{"formula": "Sr2SF2", "sg": "P-3m1", "case": "(01-11) surface", "xc": "band alignment in G0W0 (on r2SCAN's bands)", "G0W0 ionization potential of the most stable surface [eV]": 6.42, "electron affinity χ of the lowest-energy surface from G_0W_0 [eV]": 0.70}
{"formula": "TiAu2", "sg": "I4/mmm", "case": "no spin", "xc": "r²SCAN", "enthalpy of formation [eV per atom]": -0.5}
{"formula": "Mn₄Al₁₁ intermetallic", "sg": "P-1, no. 2", "xc": "r²SCAN", "enthalpy of formation [eV per atom]": -0.2, "experimental value": "formation enthalpy -318.1 kJ/mol"}
{"formula": "Rh₂Mo₂Ti₂C₂N", "sg": "P6₃mc, no. 186", "xc": "r²SCAN", "cell volume per atom [Å³/atom]": 12}
{"formula": "Cu4Al4PSe6Br", "sg": "F-43m", "xc": "GGA-PBEsol", "B_0 [GPa]": 73}
{"formula": "strontium indium sulfide (SrIn₂S₄)", "sg": "Fddd, no. 70", "xc": "r²SCAN", "optical dielectric constant calculated with r2SCAN": 5.16}
{"formula": "lutetium hafnium tantalum nitride (LuHf₂Ta₄N₈)", "sg": "Cmcm, no. 63", "xc": "r²SCAN", "density ρ [g/cc]": 13.11, "decomposition energy (negative if stable) [meV atom⁻¹]": 21, "cohesive energy per atom [eV per atom]": 7.42, "total DOS at the Fermi energy [per eV per atom]": 0.19}
{"formula": "mercury zinc selenide (HgZnSe₂)", "sg": "I-42d, no. 122", "xc": "r2SCAN+rVV10", "enthalpy of formation [eV per atom]": -0.5}
{"formula": "HoSc3Se", "sg": "Cmcm", "xc": "r²SCAN", "cell volume per atom [Å³/atom]": 23}
{"formula": "aluminum titanium niobium oxide (AlTiNbO₆)", "sg": "I4, no. 79", "xc": "r²SCAN", "B_0 [GPa]": 114}
{"formula": "magnesium mercury cadmium sulfide (Mg₂HgCdS₄)", "sg": "I-42m, no. 121", "xc": "r²SCAN", "splitting between the lowest and next conduction bands at the conduction band minimum [eV]": 2.19, "smallest separation ΔE_min to the next band for near-edge hole states [eV]": 0.00, "hole effective mass in the lightest direction [m_0]": 0.99, "highest hole effective mass in any crystal direction [m_0]": 1.40, "depth of the highest opposite-spin valence state below the valence band maximum [eV]": 0.00, "VB1–VB2 splitting at the VBM [eV]": 0.00}
{"formula": "MgSiO₃", "sg": "Pmma, no. 51", "xc": "r²SCAN", "density ρ [g/cc]": 3.01, "decomposition energy (negative if stable) [meV atom⁻¹]": 107, "cohesive energy per atom [eV per atom]": 5.94, "experimental value": "MgSiO3 (enstatite (orthorhombic pyroxene), Pbca): density 3.198 g/cm³ (single crystal, 298 K)"}
{"formula": "ZnSb₂F₈", "sg": "C2/m, no. 12", "xc": "rev-vdW-DF2", "magnetic moment [μ_B/atom]": 0.0}
{"formula": "Pt4BeGe2Si", "sg": "P21", "case": "(100) surface", "xc": "GGA-PBEsol", "E_vac − E_F [eV]": 4.8}
{"formula": "NaTaSe2", "sg": "P63/mmc", "xc": "HSE", "calculated E_g^dir [eV]": 1.72, "calculated electronic band gap E_g with SOC included [eV]": 0.88}
{"formula": "elpasolite InAgCs₂Cl₆", "xc": "r2SCAN+rVV10", "donor level depth E_C − E_D (hydrogenic model) [meV]": 92.94, "donor Bohr radius [angstrom]": 10.6, "static dielectric constant for point-charge screening": 7.9}